DFT results

Y$_{2}$Co$_{2}$SiC (Immm, no. 71) by PBEsol+DMFT at 600 K with a fixed double counting, paramagnetic -> paramagnet's gap by DMFT 0.0 eV, mass enhancement by DMFT 1.18, electronic heat capacity coefficient γ by DMFT, per formula unit 11.5 mJ/(mol K²), instantaneous local moment by DMFT 1.416 μB, lasting local moment by DMFT 0.14 μB
nickel orthosilicate (Ni$_{2}$SiO$_{4}$) (Fd$\bar{3}$m, no. 227) by r2SCAN+U -> formation energy -2.05 eV per atom [experiment: formation enthalpy = -1390 kJ/mol, or -2.058 eV/atom (powder, 298.15 K)]
BaP3 (P21/c) by hybrid DFT (HSE06) -> calculated band gap 2.08 eV
VCo intermetallic (Pm$\bar{3}$m, no. 221) by DFT (r2SCAN) -> lead of parallel spins over the best other order 78 meV per magnetic atom